Calculated properties

According to revTPSS, monoclinic ordered Ba₀.₅Sr₀.₅TiO₃ (Pm, #6) (remark: doubtful: it includes the strain energy of another functional's geometry) has an enthalpy of formation of -3.1 eV atom⁻¹.
At the SevenNet-l3i5+D3(BJ) (machine-learned potential) level, ferroelectric LiNbO₃ (relaxed from the Cc phase) shows a V/N of 11 A^3/atom. Experimentally, it has a volume of 10.61 Å³/atom (293 K, diffraction).
At the PBEsol level, tetragonal ordered CsSn₀.₅Ge₀.₅I₃ (P4/m, #83) (under uniaxial strain of -3% in the [100] direction, other dimensions fixed) shows a strain energy Es of 3.586 meV/atom and a σ (uniaxial, tension positive) of -0.878 GPa.
According to SCAN, monoclinic ordered Mg₀.₇₅Cd₀.₁₂₅Zn₀.₁₂₅Se (C2/m, #12) has an electron effective mass m* of 0.24 m0.
According to r²SCAN, δ-TaN (Fm-3m, #225) has an electronic density of states near the Fermi level (within about 0.2 eV) of 0.362 states/eV per atom and an average electron speed at the Fermi level of 10.53 10⁵ m/s.
According to r²SCAN, monoclinic LuScTa₂O₈ (Cm, #8) (-2% uniaxial strain parallel to [100]) has a strain energy Es of 3.773 meV/atom and a σ (uniaxial, tension positive) of -3.976 GPa.
At the HSEsol level, orthorhombic ordered W₀.₂₅Mo₀.₇₅Te₂ (Imm2, #44) (under 4.5 GPa) shows a calculated Eg (direct) of 1.270 eV.
At the PBE level, monoclinic Hf₂ZrC₃ (P2₁/m, #11) shows an enthalpy of formation of -1.0 eV atom⁻¹.
According to PET-OMAD-S (machine-learned potential), tetragonal BaTiO₃ (P4mm, #99) (under 8 GPa) (remark: without LO-TO splitting) has a maximum zone-center phonon frequency (no LO-TO splitting) of 490 1/cm. In the lab, BaTiO3 (P4mm) at ambient pressure shows a highest zone-centre phonon of 519 cm⁻¹ (polycrystal, Raman).
At the PBE0 level, rhombohedral LuBi₂FeO₆ (R3, #146) shows a max. atomic spin moment ms of 4.206 Bohr magnetons.
According to PET-OMat-S (machine-learned potential), rhombohedral Mg₃ScGaO₆ (R3m, #160) (applied [1-100]–[0001] shear of +0.75%) has a strain energy Es of 0.137 meV/atom and a shearing stress (τ) of 0.469 GPa.
At the GW (G0W0@PBE) level, tetragonal ordered SrZr₀.₅Ti₀.₅O₃ (P4mm, #99) shows a calculated Eg of 3.8 eV.
According to PET-OMat-S (machine-learned potential), monoclinic Na₂CuF₄ (P2₁/c, #14) (-1.5% biaxial strain parallel to (100)) has a strain energy Es of 1.533 meV/atom and a ⟨σ∥⟩ (tension positive) of -1.281 GPa.
According to PET-MAD-S 1.6 (machine-learned potential), tetragonal YSc₄N₅ (I4/m, #87) has an elastic constant C44 of 153.4 GPa, an isotropic Poisson ratio (VRH) of 0.171, a polycrystalline longitudinal elastic wave velocity vl of 9.014 km s⁻¹, a polycrystalline transverse sound velocity of 5.678 km s⁻¹ and a Debye temperature ΘD from the average sound velocity of 813.0 K.
At the HSE06@PBE level, monoclinic ordered RuGe₀.₅Si₀.₅ (P2₁, #4) (under uniaxial strain of -2.25% in the [010] direction, other dimensions fixed) (remark: doubtful: the step to a band edge, which was taken from another method's bands, may not hold here) shows a calculated Eg of 0.2 eV. In experiments on unstrained RuGe0.5Si0.5 (alloy, P213), the band gap is 0.2 eV (electrical transport).
At the PBE level, berlinite-type GaPO₄ (-1.2% biaxial strain parallel to (0001)) shows a unit-cell parameter a of 4.950 Å, a lattice parameter c of 11.32 Å, a crystal density of 3.415 g/cc, an average nearest-neighbor distance of 1.595 Å, a minimum distance from P to its nearest neighbors of 1.547 Å and a maximum first-shell P–neighbour separation r_max of 1.547 Å. When unstrained GaPO4 (P3121) is measured, a = 4.92 Å (powder, X-ray diffraction). When unstrained GaPO4 (trigonal, P3121) is measured, the density is 3.567 g/cm³.
According to PBE, cubic BeNi (Pm-3m, #221) (+0.8% biaxial strain parallel to (001)) has a V/N of 9 A^3/atom.
At the r²SCAN level, orthorhombic MgInAlO₄ (Imma, #74) shows a maximum first-shell Al–neighbour separation r_max of 1.988 Å.
According to LDA, tetragonal CdSnO₂ (P4mm, #99) (under 0.5 GPa) has a calculated Eg of 0.3 eV.
According to PET-OMat-S (machine-learned potential), MnFe3Pd4 (I4/mmm) has a Voigt–Reuss–Hill shear modulus of 60.46 GPa, a Young's modulus (Voigt–Reuss–Hill average) of 159.8 GPa, an elastic constant C11 of 238.5 GPa, an elastic constant C12 of 64.01 GPa, an elastic constant C13 of 131.7 GPa and an elastic constant C33 of 221.3 GPa.
At the revPBE+D3(BJ) level, orthorhombic B₅P₄Sb (Imm2, #44) shows a calculated Eg (direct) of 0.578 eV.
According to PBEsol, hexagonal Pb₆SiO₈ (P6₃mc, #186) (in the Sn₆SiO₈ lattice) has a hole conductivity effective mass (directional harmonic mean) of 1.746 m0.
At the EAM (force field) level, tetragonal Co₂Cu (I4/mmm, #139) (remark: without LO-TO splitting) shows a maximum zone-center phonon frequency (no LO-TO splitting) of 267 1/cm.
According to PBE, tetragonal ordered PbSnSe₀.₅Te₁.₅ (P4/mmm, #123) has an enthalpy of formation of -0.4 eV atom⁻¹.